DFT results

DFT-PBEsol gives rock-salt BaS (Fm-3m) a lattice constant a of 6.352 Å, a density of 4.389 g/cm³ and a mean distance to the nearest neighbour of 3.176 Å. Measurements on it find a = 6.37 Å (face-centered cubic) and a density of 4.25 g/cm³ (given as specific gravity). DFT-r2SCAN gives β′-AgCd (-2.4% uniaxial strain parallel to [111]) a lattice constant a of 3.333 Å, a density of 9.889 g/cm³, a mean distance to the nearest neighbour of 2.826 Å, a shortest distance from Ag to its first shell of neighbours of 2.826 Å, a longest distance from Ag to its first shell of neighbours of 2.906 Å and a mean transverse strain of 0.674 %. Experimentally, unstrained AgCd (β', B2, Pm-3m) has a = 3.33 Å (phase below 210 °C). DFT-PBEsol gives trigonal Ta₂NbCN₂ (P3m1, #156) a lattice constant a of 2.959 Å, a lattice constant c of 8.568 Å, a density of 12.64 g/cm³ and a mean distance to the nearest neighbour of 2.210 Å. DFT-PBEsol gives wurtzite MgSe (P63mc) (+1% biaxial strain in the (0001) plane) a lattice constant a of 4.262 Å, a lattice constant c of 6.709 Å, a density of 3.250 g/cm³, a mean distance to the nearest neighbour of 2.579 Å, a shortest distance from Se to its first shell of neighbours of 2.579 Å and a longest distance from Se to its first shell of neighbours of 2.580 Å. As measured, unstrained MgSe (halite type, Fm-3m) has a density of 4.27 g/cm³. As measured, unstrained MgSe (hexagonal, P63mc) has a = 4.145, c = 6.723 Å. DFT-PBEsol gives rhombohedral ordered Ga₀.₅Al₀.₅N (R3m, #160) (+1% uniaxial strain parallel to [11̄00]) a lattice constant a of 3.161 Å, a lattice constant c of 15.36 Å, a density of 4.707 g/cm³, a mean distance to the nearest neighbour of 1.908 Å, a shortest distance from N to its first shell of neighbours of 1.890 Å and a longest distance from N to its first shell of neighbours of 1.959 Å. DFT-PBEsol predicts that hexagonal TiB₂ has a lattice constant a of 3.017 Å, a lattice constant c of 3.186 Å, a density of 4.593 g/cm³, a mean distance to the nearest neighbour of 1.948 Å and a mean distance from Ti to its 12 nearest neighbours of 2.361 Å. In experiments on TiB2 (P6/mmm), a = 3.025, c = 3.233 Å (AlB2 type) and the density is 4.5 g/cm³ (pore-free). DFT-PBEsol gives sphalerite-type CdSe (+1.6% (111) biaxial strain) a lattice constant a of 6.126 Å, a density of 5.532 g/cm³, a mean distance to the nearest neighbour of 2.643 Å, a shortest distance from Cd to its first shell of neighbours of 2.643 Å, a longest distance from Cd to its first shell of neighbours of 2.657 Å and a strain normal to the (111) plane of -1.435 %. In experiments on unstrained CdSe (zincblende, F-43m), a = 6.052 Å (300 K) and the density is 5.74 g/cm³ (300 K). DFT-PBEsol gives cubic ZrPtGe (F4̄3m, #216) (+1% (111) biaxial strain) a lattice constant a of 6.153 Å, a density of 10.24 g/cm³, a mean distance to the nearest neighbour of 2.642 Å, a shortest distance from Ge to its first shell of neighbours of 2.638 Å, a longest distance from Ge to its first shell of neighbours of 2.673 Å and a strain normal to the (111) plane of -0.788 %. DFT-PBEsol predicts that trigonal ordered Ga₀.₇₅Al₀.₂₅P (P3m1, #156) has a lattice constant a of 3.840 Å, a lattice constant c of 12.65 Å, a density of 3.702 g/cm³ and a mean distance to the nearest neighbour of 2.355 Å. DFT-PBEsol gives Pt3Ga (I4/mcm) a lattice constant a of 5.473 Å, a lattice constant c of 7.876 Å, a density of 18.45 g/cm³ and a mean distance to the nearest neighbour of 2.607 Å. As measured, it has a = 5.492, c = 7.81 Å (γ1', SiU3 type). DFT-PBEsol gives γ-TiAl (at 10 gigapascals) a lattice constant a of 2.728 Å, a lattice constant c of 3.944 Å, a density of 4.234 g/cm³, a mean distance to the nearest neighbour of 2.728 Å, a shortest distance from Al to its first shell of neighbours of 2.728 Å and a longest distance from Al to its first shell of neighbours of 2.759 Å. When TiAl (tetragonal P4/mmm) is measured, a = 2.831, c = 4.067 Å (phase in multiphase Ta-doped Ti-Al alloy, XRD Rietveld refinement). When TiAl (γ, L1_0, P4/mmm) at ambient pressure is measured, the density is 3.837 g/cm³. DFT-r2SCAN predicts that tetragonal B₂NP (P4̄m2, #115) (-0.5% uniaxial strain parallel to [001]) has a lattice constant a of 2.905 Å, a lattice constant c of 4.115 Å, a density of 3.185 g/cm³, a mean distance to the nearest neighbour of 1.736 Å, a shortest distance from N to its first shell of neighbours of 1.687 Å and a longest distance from N to its first shell of neighbours of 1.687 Å. DFT-PBEsol predicts that trigonal ScAgSe₂ (P3̄m1, #164) (+1.5% (0001) biaxial strain) has a lattice constant a of 3.914 Å, a lattice constant c of 6.375 Å, a density of 6.100 g/cm³, a mean distance to the nearest neighbour of 2.744 Å, a shortest distance from Sc to its first shell of neighbours of 2.722 Å and a longest distance from Sc to its first shell of neighbours of 2.722 Å. Measurements on unstrained ScAgSe2 (orthorhombic, AgErSe2 type, P212121) find a density of 5.33 g/cm³ (X-ray density). DFT-PBEsol gives tetragonal B₂AsSb (P4̄m2, #115) (+2.4% (001) biaxial strain) a lattice constant a of 3.616 Å, a lattice constant c of 4.947 Å, a density of 5.604 g/cm³, a mean distance to the nearest neighbour of 2.165 Å, a shortest distance from B to its first shell of neighbours of 2.137 Å and a longest distance from B to its first shell of neighbours of 2.247 Å. DFT-PBEsol gives C15 TaV2 (Fd-3m) (at 4 GPa) a lattice constant a of 7.008 Å, a density of 10.92 g/cm³, a mean distance to the nearest neighbour of 2.620 Å, a shortest distance from Ta to its first shell of neighbours of 2.905 Å, a longest distance from Ta to its first shell of neighbours of 3.035 Å and a change in volume of -1.809 %. When TaV2 (Fd-3m) at ambient pressure is measured, a = 7.16 Å (diffraction). DFT-r2SCAN gives tetragonal B₂NAs (P4̄m2, #115) (at 9 gigapascals) a lattice constant a of 2.949 Å, a lattice constant c of 4.230 Å, a density of 4.992 g/cm³, a mean distance to the nearest neighbour of 1.758 Å, a shortest distance from N to its first shell of neighbours of 1.692 Å and a longest distance from N to its first shell of neighbours of 1.692 Å. DFT-r2SCAN predicts that O3-NaCoO₂ (+1% (0001) biaxial strain) has a lattice constant a of 2.913 Å, a lattice constant c of 15.35 Å, a density of 5.031 g/cm³, a mean distance to the nearest neighbour of 2.036 Å, a shortest distance from O to its first shell of neighbours of 1.945 Å and a longest distance from O to its first shell of neighbours of 1.945 Å. In the lab, unstrained NaCoO2 (O3 three-layer trigonal, R-3m) shows a = 2.889, c = 15.609 Å (single crystal, hexagonal setting, single-crystal diffraction). DFT-PBEsol gives tetragonal PtS a lattice constant a of 3.473 Å, a lattice constant c of 6.069 Å, a density of 10.30 g/cm³ and a mean distance to the nearest neighbour of 2.306 Å. Experimentally, it has a = 3.47, c = 6.11 Å (X-ray powder diffraction) and a density of 10.254 g/cm³ (cooperite, X-ray). DFT-PBEsol predicts that Al has a lattice constant a of 4.012 Å, a density of 2.775 g/cm³, a mean distance to the nearest neighbour of 2.837 Å and a mean distance from Al to its 12 nearest neighbours of 2.837 Å. Experiment gives Al (Fm-3m) a = 4.032 Å and a density of 2.7 g/cm³ (fcc). DFT-r2SCAN gives HgTe (F-43m) (at 4 GPa) a lattice constant a of 6.402 Å, a density of 8.307 g/cm³, a mean distance to the nearest neighbour of 2.772 Å, a shortest distance from Te to its first shell of neighbours of 2.772 Å, a longest distance from Te to its first shell of neighbours of 2.772 Å and a change in volume of -7.812 %. In experiments on HgTe (coloradoite, F-43m) at ambient pressure, the density is 8.07 g/cm³ (natural mineral, specific gravity). In experiments on HgTe (zinc-blende, F-43m) at ambient pressure, a = 6.461 Å. DFT-PBEsol predicts that MgO (at 3 gigapascals) has a lattice constant a of 4.191 Å, a density of 3.638 g/cm³, a mean distance to the nearest neighbour of 2.095 Å, a shortest distance from Mg to its first shell of neighbours of 2.095 Å, a longest distance from Mg to its first shell of neighbours of 2.095 Å and a change in volume of -1.820 %. Experiment gives MgO (periclase, Fm-3m) at ambient pressure a = 4.2 Å (fully sintered) and a density of 3.58 g/cm³ (298 K). DFT-PBEsol predicts that L12 LaPd3 (Pm-3m) has a lattice constant a of 4.151 Å, a density of 10.64 g/cm³, a mean distance to the nearest neighbour of 2.935 Å, a shortest distance from Pd to its first shell of neighbours of 2.935 Å and a longest distance from Pd to its first shell of neighbours of 2.935 Å. As measured, it has a = 4.233 Å (ordered Cu3Au type). DFT-PBEsol predicts that monoclinic AgCuAl₂ (P2/m, #10) has a lattice constant a of 4.560 Å, a lattice constant b of 2.863 Å, a lattice constant c of 4.853 Å, a density of 6.327 g/cm³, a mean distance to the nearest neighbour of 2.668 Å and a β of the conventional cell of 111.0 °. DFT-PBEsol predicts that NiAs-type SnCu (P6₃/mmc, #194) (-1.2% (0001) biaxial strain) has a lattice constant a of 4.073 Å, a lattice constant c of 5.009 Å, a density of 8.411 g/cm³, a mean distance to the nearest neighbour of 2.584 Å, a shortest distance from Sn to its first shell of neighbours of 2.664 Å and a longest distance from Sn to its first shell of neighbours of 2.664 Å. When unstrained SnCu (NiAs type, P63/mmc) is measured, a = 4.198, c = 5.096 Å (298 K). DFT-PBEsol predicts that D022 TiAl₃ (-0.8% uniaxial strain parallel to [001]) has a lattice constant a of 3.820 Å, a lattice constant c of 8.487 Å, a density of 3.454 g/cm³, a mean distance to the nearest neighbour of 2.701 Å, a shortest distance from Ti to its first shell of neighbours of 2.701 Å and a longest distance from Ti to its first shell of neighbours of 2.855 Å. In the lab, unstrained TiAl3 (I4/mmm) shows a density of 3.36 g/cm³. In the lab, unstrained TiAl3 (D0_22, I4/mmm) shows a = 3.846, c = 8.594 Å. DFT-r2SCAN gives Tl (P63/mmc) (at 0.5 GPa) a lattice constant a of 3.549 Å, a lattice constant c of 5.459 Å, a density of 11.40 g/cm³, a mean distance to the nearest neighbour of 3.413 Å, a shortest distance from Tl to its first shell of neighbours of 3.413 Å and a longest distance from Tl to its first shell of neighbours of 3.549 Å. Experimentally, Tl (hexagonal, P63/mmc) at ambient pressure has a = 3.457, c = 5.525 Å. Experimentally, Tl (α, hexagonal, P63/mmc) at ambient pressure has a density of 11.85 g/cm³ (293 K). DFT-PBEsol predicts that CuAu-ordered InGaP2 (P-4m2) has a lattice constant a of 3.986 Å, a lattice constant c of 5.685 Å, a density of 4.532 g/cm³, a mean distance to the nearest neighbour of 2.415 Å, a shortest distance from Ga to its first shell of neighbours of 2.380 Å and a longest distance from Ga to its first shell of neighbours of 2.380 Å. PBE+D3(BJ) predicts that rhombohedral GaBP₂ (R3m, #160) (+3% (0001) biaxial strain) has a lattice constant a of 3.612 Å, a lattice constant c of 17.44 Å, a density of 3.603 g/cm³, a mean distance to the nearest neighbour of 2.089 Å, a shortest distance from B to its first shell of neighbours of 1.952 Å and a longest distance from B to its first shell of neighbours of 2.169 Å. DFT-PBEsol gives trigonal ordered In₀.₅Al₀.₅P₀.₅As₀.₅ (P3m1, #156) (+2.4% (0001) biaxial strain) a lattice constant a of 4.176 Å, a lattice constant c of 6.616 Å, a density of 4.116 g/cm³, a mean distance to the nearest neighbour of 2.457 Å, a shortest distance from As to its first shell of neighbours of 2.524 Å and a longest distance from As to its first shell of neighbours of 2.643 Å. DFT-PBEsol gives hexagonal NbB₂ (at 4 gigapascals) a lattice constant a of 3.082 Å, a lattice constant c of 3.273 Å, a density of 7.062 g/cm³, a mean distance to the nearest neighbour of 1.992 Å, a shortest distance from Nb to its first shell of neighbours of 2.418 Å and a longest distance from Nb to its first shell of neighbours of 2.418 Å. As measured, NbB2 (P6/mmm) at ambient pressure has a = 3.112, c = 3.255 Å (polycrystal, X-ray diffraction). As measured, NbB2 (hexagonal, P6/mmm) at ambient pressure has a density of 6.97 g/cm³. DFT-r2SCAN gives cubic antiperovskite K₃AuO (at 4.5 gigapascals) a lattice constant a of 4.980 Å, a density of 4.442 g/cm³, a mean distance to the nearest neighbour of 2.696 Å, a shortest distance from K to its first shell of neighbours of 2.490 Å, a longest distance from K to its first shell of neighbours of 2.490 Å and a change in volume of -13.62 %. Experimentally, K3AuO (Pm-3m) at ambient pressure has a = 5.24 Å (diffraction). DFT-PBEsol predicts that rock-salt YSe (Fm3̄m, #225) has a lattice constant a of 5.687 Å, a density of 6.061 g/cm³, a mean distance to the nearest neighbour of 2.844 Å and a mean distance from Se to its 6 nearest neighbours of 2.844 Å. When it is measured, a = 5.75 Å (diffraction).